First-principles data

| crystal | space group | system | theory | remark | result | expt. |
|---|---|---|---|---|---|---|
| Ti3Nb3C4 | P-3m1 | at 10 GPa | GGA-PBE | - | density of states N(E) averaged over approximately EF ± 0.2 eV 0.427 states/eV per atom | - |
| TiZrHfN₃ | P3m1 | - | SevenNet-l3i5 (machine-learned potential) | - | lowest optical-branch frequency at the BZ center (negative for an imaginary mode) 109.7 cm-1 | - |
| Mo2Fe | Fmmm | - | vdW-DF-C09 | - | density of states N(E) averaged over approximately EF ± 0.2 eV 0.696 states/eV per atom; ⟨vF⟩ 5.236 10⁵ m/s; spin polarization ratio near the Fermi energy 3.55 %; highest spin magnetic moment among all atomic sites 2.198 μB | - |
| wurtzite aluminum arsenide | P6₃mc | - | SevenNet-l3i5+D3(BJ) (machine-learned potential) | - | volume 22.8 A^3/atom | AlAs (F-43m): volume = 22.67 Å³/atom (diffraction) |
| SbScSe₂Te | R3m | - | PBE+D3(BJ) | without LO-TO splitting | ω_max(Γ) 255 cm-1 | - |
| cubic perovskite cesium cadmium fluoride | Pm3̄m | - | GGA-PBE | - | low-frequency dielectric constant 9.9 | - |
| CoV₄Zr₆Hf₃ | P6₃/mmc | - | GGA-PBE | - | net spin moment 0.00 μ_B/atom | - |
| GeSb₂Se₂Te₂ | - | two-dimensional (2D) nanosheet, uniaxial strain of +2% in the sheet plane, transverse to the shortest primitive vector, no Poisson relaxation | r²SCAN | doubtful | ionization energy 4.57 eV | - |
| SnInAg₅Sb | Pmm2 | - | GGA-PBEsol | - | ΔEf 0.03 eV atom⁻¹ | - |
| Ti₃TaSi₃Ge | Pm | - | PET-OMat-S (machine-learned potential) | - | bulk elastic modulus 154 GPa | - |
| Nb4FeSi | P4/mcc | - | MACE-MPA-0 (machine-learned potential) | - | ΔEf -0.32 eV atom⁻¹ | - |
| potassium telluride | Fm3̄m | 4 GPa | GW (G0W0 from LDA) | - | calculated Eg 4.00 eV | - |
| Pb3HfTi2O9 | Pmm2 | - | SevenNet-l3i5 (machine-learned potential) | - | bulk elastic modulus 65 GPa | - |
| Ga₃InCdMgO₈ | R3m | - | GGA-PBEsol | - | volume 11.5 A^3/atom | - |
| GaIn₄PAs₄ | R3m | under uniaxial strain of +2.4% in the [0001] direction | GGA-PBEsol | - | ⟨ε⊥⟩ -0.532 % | - |
| Mn₃LuBa₂O₇ | Pmmm | - | PBE+U | - | volume 14.3 A^3/atom | - |
| HgNi₂Si | P4/mmm | 4 GPa | GGA-PBE | - | lattice parameter along the a axis 2.832 Å; unit-cell edge length c 6.584 Å; mass density 10.88 g/cm3; average nearest-neighbor distance ⟨dNN⟩ 2.486 Å; shortest Ni–neighbor distance in the first coordination shell 2.370 Å; longest center-to-vertex distance in the Ni coordination polyhedron 2.848 Å | - |
| MoSSe | P6₃mc | (0001) plane strained biaxially by +1.6% | PBE+D3(BJ) | without LO-TO splitting | ω_max(Γ) 431 cm-1 | MoSSe (Janus 2H-type monolayer, P3m1): highest zone-centre phonon = 444 cm⁻¹ (monolayer, 10 K, Raman) |
| Ru₄GeSi₃ | R3 | - | GGA-PBEsol | - | elastic modulus C33 399.6 GPa; elastic modulus C44 96.09 GPa | - |
| MoW₃S₆Se₂ | P3m1 | +3% strain along the [112̄0] axis, no transverse cell relaxation | GFN1-xTB (tight binding) | - | harmonic average of the effective mass of holes over crystal directions 0.690 m₀; E_strain 8.435 meV atom⁻¹; longitudinal stress in uniaxial tension (+) or compression (−) 4.945 GPa | - |
| ZrS2 | P21/c | +2.4% biaxial strain in the (001) plane, other dimensions held | GFN1-xTB (tight binding) | - | calculated smallest valence-to-conduction band gap at the same k-point 0.786 eV | - |
| coesite (SiO2) | C2/c | +1.5% biaxial strain in the (001) plane | r²SCAN | - | longest center-to-vertex distance in the Si coordination polyhedron 1.629 Å; εzz (z normal to the (001) plane) -0.806 % | - |
| Hg₄SSe₃ | P3m1 | (0001) plane strained biaxially by -1.2% | r²SCAN | - | εzz (z normal to the (0001) plane) 1.086 % | - |
| Ni₄Ti₃ | R3̄ | +3.38% [112̄0]/[11̄00] shear strain | r²SCAN | - | average nearest-neighbor distance ⟨dNN⟩ 2.430 Å; shortest Ti–neighbor distance in the first coordination shell 2.420 Å; longest center-to-vertex distance in the Ti coordination polyhedron 2.922 Å | - |